1. TiZr, (100) film, about 8 Å thick ({11-20} on the underlying hexagonal axes): LDA density of states within about 0.2 eV of the Fermi level 1.396 states/eV per atom
2. OsCoSb4 (space group P2/m), (110) surface, 5.6 Å film: LDA work function 4.43 eV
3. tetradymite-type Bi2Te2Se (space group R-3m), sheet, 2 layers: r2SCAN mean electron mass 0.10 m_e
4. (11-20) ordered Ta0.5Nb0.5C surface (space group #187), 5.5-Å-thick slab: PBEsol+SOC (remark: doubtful) density of states within about 0.2 eV of the Fermi level 0.267 states/eV per atom
5. (10-10) B4 ZnO surface, 11.4-Å-thick slab: LDA surface energy 1.17 J/m2
6. (110) Si2CGe surface (space group #26), 15.1-Å-thick slab: PBE+D3 (remark: doubtful: it includes the strain energy of another functional's geometry) surface energy 0.71 J/m2
7. ordered MoSi0.5Ge0.5, (100) film, ~10 Å thick, outermost Mo replaced by Nb: PBEsol work function 4.05 eV
8. BaSr3Hg2Bi4 (space group #8): PBEsol mean distance from Ba to its 8 nearest neighbours 3.526 Å, mean distance from Sr to its 8 nearest neighbours 3.485 Å
9. AuCu3-type YSn3 (space group Pm-3m): r2SCAN mean Fermi velocity 7.611 10⁵ m/s
10. (100) Hf4CN2 surface (space group #119), 4.5-Å-thick slab: PBEsol density of states within about 0.2 eV of the Fermi level 0.391 states/eV per atom
11. CsCl-type FeAl: BLYP net moment 0.34 μB/atom
12. LiCaN (space group #62): PBEsol energy of formation -0.75 eV/atom; vs experimental value: formation enthalpy -217 kJ/mol (powder, high-temperature oxide melt drop solution calorimetry)